First-principles data

When C15 Al2Yb is calculated with r²SCAN, the unit-cell parameter a is 7.830 angstrom. In the lab, it shows a = 7.88 Å (MgCu2 type (C15)). We ran rVV10 on AsIn and found that its polycrystalline shear modulus G is 23.3 GPa, its Young's modulus (isotropic average) is 60.1 GPa, its orientation-averaged Poisson's ratio is 0.290, its elastic stiffness coefficient c11 is 67.6 GPa, its elastic stiffness coefficient c12 is 37.7 GPa and its elastic stiffness coefficient c13 is 37.7 GPa. When it is measured, the shear modulus is 28 GPa, the Young's modulus is 74 GPa, the Poisson's ratio is 0.282 (isotropic average of measured elastic constants), the C11 is 83.3 GPa and the C12 is 45.3 GPa (cubic, 298 K).